Simulation summary

monoclinic KMnZrF7 (space group C2/m) by r2SCAN+U+rVV10 → V/N 14 Å3/atom
Ge2SiAs (space group R-3m) by r2SCAN+rVV10 → V/N 22 Å3/atom
rock-salt calcium telluride (space group Fm-3m, no. 225) by r2SCANh → V/N 33 Å3/atom; vs experiment: volume 31.93 Å³/atom (diffraction)
lanthanum copper oxysulfide (space group P4/nmm, no. 129) by r2SCAN → V/N 17 Å3/atom; vs experiment: volume 17.00 Å³/atom (diffraction)
Cu<sub>12</sub>OTe<sub>8</sub> (space group F-43m, no. 216) by r2SCAN → V/N 22 Å3/atom
ordered GaSb<sub>0.5</sub>P<sub>0.5</sub> (space group I-42d, no. 122) by r2SCAN+rVV10 → V/N 24 Å3/atom
LuMgZn<sub>2</sub> intermetallic (space group Fm-3m, no. 225) by r2SCAN → V/N 19 Å3/atom
cesium beryllium bromide CsBeBr<sub>3</sub> (space group R3m, no. 160) by r2SCAN+rVV10 → V/N 33 Å3/atom